| Compound | Symmetry | Method | Remark | Formation energy [eV per atom] | expt. |
|---|---|---|---|---|---|
| ZrPtPdZn | Imm2, No. 44 | TPSS | doubtful: it includes the strain energy of another functional's geometry | -0.76 | - |
| Mg2AgGaS4 | I-42m, No. 121 | DFT (r2SCAN) | - | -1.16 | - |
| SrMgTiPt2 | I-4m2, No. 119 | BLYP | - | -0.98 | - |
| Pb5SiC2 | R3m, No. 160 | DFT (r2SCAN) | - | 0.89 | - |
| ordered Li0.2K0.4Rb0.4F | C2/m, No. 12 | DFT (PBEsol) | - | -2.64 | - |
| In5Ga2Sb3As4 | R3m | vdW-DF3-opt2 | doubtful: it includes the strain energy of another functional's geometry | -0.13 | - |
| RbKHgTe | F-43m, No. 216 | rMS-RPBEl | - | -0.77 | - |
| TiPH | F-43m | RPA@r2SCAN | - | -0.07 | - |
| ScPtCd | I4mm, No. 107 | SCAN | doubtful: it includes the strain energy of another functional's geometry | -0.96 | - |
| Ca3BAsO3 | P63/mmc, No. 194 | DFT (r2SCAN) | - | -2.63 | - |
| C4VMo7 | P3m1, No. 156 | OFR2 | - | -0.19 | - |
| SrNaN | I4mm, No. 107 | DFT (r2SCAN) | - | 0.15 | - |
| W2MoAl | P42/mmc, No. 131 | TM | - | -0.12 | - |
| Hf2MnPd | Fm-3m | DFT (PBEsol) | - | -0.37 | - |
| Y3Pd2Ga | P4/mmm, No. 123 | SG4 | - | -0.77 | - |
| Cu2Ga2Ge | P-3m1, No. 164 | hybrid DFT (HSE06) | - | 0.07 | - |
| InGa3Sb3As | Cm | PBEsol+D3(BJ) | doubtful: it includes the strain energy of another functional's geometry | -0.06 | - |
| ordered Sn0.375Ge0.625 | Amm2, No. 38 | PET-OMat-S (machine-learned potential) | - | 0.06 | - |
| CaB2SnO6 | R-3c | hybrid DFT (HSE06) | - | -2.49 | - |
| ordered HgSn0.5Si0.5P2 | I-4, No. 82 | DFT (PBEsol) | - | -0.04 | - |
| ZnSe (zinc selenide) | Fm-3m, No. 225 | DFT (LDA) | - | -0.41 | ZnSe (F-43m): formation enthalpy = -163 kJ/mol (298 K) |
| Hf6Ag5Au | Cmm2, No. 35 | r2SCAN+rVV10 | - | -0.20 | - |
| Sr2ZnO3 | Immm | hybrid DFT (HSE06) | - | -2.25 | - |
| L10 AuCu | - | PET-OMAD-S (machine-learned potential) | - | -0.06 | formation enthalpy = -18 kJ/mol (at 320 K, by liquid tin solution calorimetry) |